Formula; Symmetry; System; Theory; Remark; Result; observed
ordered CdGeAs1.5P0.5; C2; -; HSE06; -; "calculated minimum direct band gap 0.73 eV; ρ_calc 5.29 g/cc; energy relative to the most stable decomposition products 3 meV atom⁻¹"; -
Cr3Si-type Ti3Pt; -; -; r²SCAN+rVV10; the magnetic order is undecided; "maximum local moment m_max 0.41 μ_B; μ0M 0.09 T; modulus of the electron spin polarization P(EF) 3 %; energy of the lowest non-ferromagnetic order relative to the ferromagnetic state -9 meV per magnetic atom"; -
α-Ga2O3; -; -; r²SCAN; -; "ρ_calc 6.42 g/cc; energy relative to the most stable decomposition products 16 meV atom⁻¹; cohesive energy (E_coh) 4.87 eV atom⁻¹"; "density = 6.44 g/cm³ (α, X-ray density); Ga2O3 (C2/m): cohesive energy = 4.94 eV per atom (heats of formation)"
SmAg3Te3; R-3; -; r²SCAN+rVV10; 4f moments left out; magnetic moment per atom 0.0 μB per atom; -
Ba2MoN3; Cmce; (010) surface; r²SCAN; -; E_ads(O) from r2SCAN -1.38 eV; -
BaNi2(AsO4)2; R-3; -; r²SCAN+U+rVV10; -; volume 13 Å³ per atom; volume = 12.82 Å³/atom (diffraction)
CaTi8Sn15O32; Cm; -; r²SCANh; -; heat of formation -2.3 eV atom⁻¹; -
Sc8Te; P-62m; -; r²SCAN+rVV10; -; bulk modulus 62 GPa; -